A 2D sheet of BiSScTe2 (biaxially strained in plane by +2%) was studied in DFT-PBEsol, where its hole eff. mass (directional harmonic avg.) equals 0.362 m_0, its strain energy Es equals 4.691 meV atom⁻¹ and its average in-plane stress (tensile positive) equals 1.564 N/m.
AlB3As4 in Pmm2 was studied in HSE06@PBE, where its theoretical band gap equals 0.6 eV.
HfWSbP in Imm2 (+2.4% biaxial strain in the (001) plane, other dimensions held) was studied in DFT-PBE, where its strain energy Es equals 23.98 meV atom⁻¹ and its average in-plane stress (tensile positive) equals 8.068 GPa.
Within DFT-PBEsol, GeSb2Te4 in R-3m (-1.5% uniaxial strain along [1-100]) is found to have a c-axis length of 39.01 Å, a crystallographic density Dx of 6.819 g cm⁻³, an average nearest-neighbor distance of 2.963 Å, a d_min(Te–first shell) of 2.925 Å, a maximum distance from Te to its first-shell neighbors of 3.244 Å and a mean strain normal to the load axis of 0.547 %. Measurements on unstrained GeSb2Te4 (21-layer polytype, R-3m) find a = 4.252, c = 41.13 Å (powder, X-ray diffraction). Measurements on unstrained GeSb2Te4 (stable, layered, R-3m) find a density of 6.467 g/cm³ (calculated from lattice parameters).
Cu3NaO2 in R-3m (pressurized to 2.5 GPa) was studied in r2SCAN+D3(BJ), where its hole eff. mass (directional harmonic avg.) equals 0.759 m_0.
In2Se4Zn in Ama2 was studied in PET-OMAD-S+D3(BJ) (machine-learned potential), where its B0 equals 40 GPa.
BiCo6InN2 in P4/mmm was studied in RPBE (remark: doubtful: it includes the strain energy of another functional's geometry), where its enthalpy of formation equals 0.3 eV atom⁻¹.
Within DFT-PBE, CaNi4Sb12 in Im-3 is found to have a mean atomic volume of 24 Å³/atom.
AuLiSe in P4/mmm was studied in DFT-PBE (remark: without LO-TO splitting), where its top zone-centre optical mode equals 265 cm⁻¹.
Within MACE-MPA-0 (machine-learned potential), Ba3GeO4 in Pm-3m is found to have a mean atomic volume of 20 Å³/atom.
Within DFT-PBEsol, Ga2GeTe4 in I-4m2 is found to have a crystallographic density Dx of 6.458 g cm⁻³, an average nearest-neighbor distance of 2.783 Å, a unit-cell edge length a of 5.750 Å, a c-axis length of 11.24 Å and an average Ga-site bond length (6 nearest neighbors) of 2.841 Å.
CoPd3SiGe3 in Pm was studied in revTPSS, where its density of electronic states g(E) within roughly 0.2 eV on either side of the Fermi level equals 0.285 states/eV per atom.
Pb6S3Se5Zn2 in Pm (with the lattice vectors of Pb6Cd2S3Se5) was studied in DFT (r2SCAN), where its average nearest-neighbor distance equals 2.733 Å and its average Zn-site bond length (6 nearest neighbors) equals 2.859 Å.
Within GFN1-xTB (tight binding), a 2D sheet of MoS4W (uniaxial strain εxx = +3.2%, x ∥ shortest lattice vector) (remark: without LO-TO splitting) is found to have a top zone-centre optical mode of 425 cm⁻¹.
HgMgSeTe in R3m was studied in DFT-PBE, where its B0 equals 38 GPa.
Within DFT-PBEsol, LaRe3Si2 in P6/mmm is found to have a crystallographic density Dx of 12.25 g cm⁻³, an average nearest-neighbor distance of 2.644 Å, a unit-cell edge length a of 5.415 Å, a c-axis length of 4.023 Å and an average Re-site bond length (4 nearest neighbors) of 2.548 Å.
Within DFT-PBEsol, Co3RuSi4 in R3 is found to have an enthalpy of formation of -0.7 eV atom⁻¹.
Within GFN1-xTB (tight binding), Ge5Si in P21 is found to have a mean atomic volume of 22 Å³/atom.
Within GFN1-xTB (tight binding), HfS8Zr3 in P-4m2 (pressurized to 1.5 GPa) is found to have a mean atomic volume of 21 Å³/atom.
Within PBE+D3(BJ), MoReS4 in Pm ((001) biaxial strain, ε = +3%) is found to have a unit-cell edge length a of 5.625 Å, a lattice constant b of 3.208 Å, a c-axis length of 6.151 Å, a crystallographic density Dx of 6.445 g cm⁻³, an average nearest-neighbor distance of 2.390 Å and a d_min(Mo–first shell) of 2.401 Å.
Within DFT-PBEsol, MoNTi in P3m1 is found to have a mean atomic volume of 12 Å³/atom.
Within r2SCAN+rVV10, Sn2GeSi in P-4m2 (-0.5% biaxial strain in the (001) plane) is found to have a strain energy Es of 0.463 meV atom⁻¹ and an average in-plane stress (tensile positive) of -0.533 GPa.
Within DFT-PBE, C4NbTa3 in Cmmm is found to have a mean atomic volume of 11 Å³/atom.
Within DFT (LDA), BInN2 in I-42d is found to have a mean atomic volume of 9 Å³/atom.
Au3KS2 in C2/m (uniaxial [001] strain of +0.75%) was studied in PBE0@PBE, where its theoretical band gap equals 2.8 eV.
Within DFT-PBEsol, La-123 (Ba2Cu3LaO7) ((001) biaxial strain, ε = +2%) is found to have a mean atomic volume of 14 Å³/atom.
Within DFT (r2SCAN), B2 BrTl is found to have an elastic tensor component C44 of 8.61 GPa, a Hill-averaged Poisson ratio of 0.317, a longitudinal acoustic velocity (polycrystalline average) of 2.264 km s⁻¹, a S-wave velocity of the polycrystalline material of 1.173 km s⁻¹ and an elastic Debye temperature θD of 123.2 K. As measured, it has a C44 of 7.56 GPa (cubic, single crystal, 293 K), a Poisson's ratio of 0.33, a longitudinal speed of sound of 2.142 km/s (CsCl type, single crystal, 298 K, Hill average of single-crystal constants, ultrasonic pulse), a transverse speed of sound of 1.096 km/s (CsCl type, single crystal, 298 K, Hill average of single-crystal constants, ultrasonic pulse) and a Debye temperature of 116 K (cubic, single crystal).
Within SCAN, MnTe in P63/mmc (pressurized to 1 GPa) is found to have a largest on-site spin moment of 4.073 μ_B. Measurements on MnTe (NiAs type, P63/mmc) at ambient pressure find an ordered moment of 5 μB (for Mn).
nickeline (AsNi) ((0001) biaxial strain, ε = -1%) was studied in DFT-PBE, where its lowest optical-branch frequency at the BZ center (negative for an imaginary mode) equals 135.1 cm⁻¹.
Within DFT-PBE, CoOPtSe in R3m ((10-10) biaxial strain, ε = -1.2%) is found to have a density of electronic states g(E) within roughly 0.2 eV on either side of the Fermi level of 0.432 states/eV per atom, a mean carrier speed at the Fermi energy of 3.229 10⁵ m/s and an average in-plane stress (tensile positive) of -3.626 GPa.
Within PBE0+D3(BJ), CdO2Sn in P4mm (with the lattice vectors of SnMgO2) is found to have a theoretical band gap of 1.7 eV.
B2 CoGa in Pm-3m was studied in DFT-PBE, where its unit-cell edge length a equals 2.881 Å, its crystallographic density Dx equals 8.930 g cm⁻³, its average nearest-neighbor distance equals 2.495 Å, its d_min(Co–first shell) equals 2.495 Å and its maximum distance from Co to its first-shell neighbors equals 2.495 Å. Experimentally, it has a = 2.883 Å (diffraction).